PET-OMat-S (machine-learned potential) run on As2 In4 P1 Sb1 [No. 160] (remark: without LO-TO splitting) finished: highest optical phonon frequency at Γ = 288 1/cm
PBEsol run on Be1 Pb1 S1 Se1 [No. 160] (remark: without LO-TO splitting) finished: highest optical phonon frequency at Γ = 578 1/cm
PET-OMAD-S (machine-learned potential) run on Hg3 Se1 Te2 [No. 119] (remark: without LO-TO splitting) finished: highest optical phonon frequency at Γ = 146 1/cm
r²SCAN run on TiAlH6 [R-3], on the lattice of CrAlH6 (remark: doubtful: the run may have ended in a false, metastable or unconverged electronic or spin state; without LO-TO splitting) finished: highest optical phonon frequency at Γ = 2189 1/cm
PBEsol run on Al1 As2 In2 N1 [No. 119], biaxial ε∥ = -0.5%, (001) plane (remark: without LO-TO splitting) finished: highest optical phonon frequency at Γ = 423 1/cm
r²SCAN run on MgSiO3 post-perovskite [No. 63], applied [010]–[100] shear of +2.25% (remark: without LO-TO splitting) finished: highest optical phonon frequency at Γ = 829 1/cm; vs experiment: unstrained MgSiO3 (R-3): highest zone-centre phonon = 802 cm⁻¹ (powder, 293 K, Raman spectroscopy)
r²SCAN run on Pd3 Pt2 [No. 139], biaxial ε∥ = +1%, (110) plane (remark: without LO-TO splitting) finished: highest optical phonon frequency at Γ = 199 1/cm
PET-OMAD-S (machine-learned potential) run on Ca4CdTe5 [I4/mmm] (remark: without LO-TO splitting) finished: highest optical phonon frequency at Γ = 184 1/cm
HSE06 run on Cl3 Cs1 Sn1 [No. 140] (remark: without LO-TO splitting) finished: highest optical phonon frequency at Γ = 237 1/cm
r²SCAN run on In1 Y2 Zn1 [No. 225], +1.5% biaxial (110) strain at constant perpendicular cell length (remark: without LO-TO splitting) finished: highest optical phonon frequency at Γ = 149 1/cm
HSE06 run on F3 Li3 O3 W1 [No. 146] (remark: without LO-TO splitting) finished: highest optical phonon frequency at Γ = 971 1/cm
PBEsol run on TaAg2Al3 [P4mm] (remark: without LO-TO splitting) finished: highest optical phonon frequency at Γ = 298 1/cm
r²SCAN run on Cu1 Sr2 [No. 58], at the lattice parameters of Sr2Au (remark: without LO-TO splitting) finished: highest optical phonon frequency at Γ = 128 1/cm
LDA run on 4H hexagonal Ag, +2% biaxial (0001) strain at constant perpendicular cell length (remark: without LO-TO splitting) finished: highest optical phonon frequency at Γ = 178 1/cm
PET-MAD-S 1.6 (machine-learned potential) run on Mo3 Nb4 Ru1 [No. 123] (remark: without LO-TO splitting) finished: highest optical phonon frequency at Γ = 259 1/cm
PBEsol run on F1 Lu1 S1 [No. 129] (remark: without LO-TO splitting) finished: highest optical phonon frequency at Γ = 368 1/cm
MACE-MPA-0 (machine-learned potential) run on B1 PbS, under uniaxial strain of +0.5% in the [110] direction (remark: without LO-TO splitting) finished: highest optical phonon frequency at Γ = 26 1/cm; vs experiment: unstrained PbS (Fm-3m): highest zone-centre phonon = 65.04 cm⁻¹ (300 K, zone-centre TO phonon)
PBEsol run on Al2 Ta1 Ti4 W3 [No. 99] (remark: without LO-TO splitting) finished: highest optical phonon frequency at Γ = 320 1/cm
PET-OMat-S (machine-learned potential) run on Pt2CoAl3 [P4/mmm] (remark: without LO-TO splitting) finished: highest optical phonon frequency at Γ = 344 1/cm
MACE-MPA-0 (machine-learned potential) run on Hf1 K2 Nb1 O6 [No. 225] (remark: without LO-TO splitting) finished: highest optical phonon frequency at Γ = 791 1/cm
PET-OMat-S (machine-learned potential) run on Ag1 Ba1 Si1 [No. 194] (remark: without LO-TO splitting) finished: highest optical phonon frequency at Γ = 232 1/cm
r²SCAN run on Ga1 Ru1 Sr2 [No. 160], at 3 GPa (remark: without LO-TO splitting) finished: highest optical phonon frequency at Γ = 266 1/cm
vdW-DF3-opt1 run on Be3 Se4 Zn1 [No. 215], at 10 GPa (remark: without LO-TO splitting) finished: highest optical phonon frequency at Γ = 620 1/cm
HSE06 run on Ga2 Gd1 Ir2 [No. 139] (remark: without LO-TO splitting) finished: highest optical phonon frequency at Γ = 260 1/cm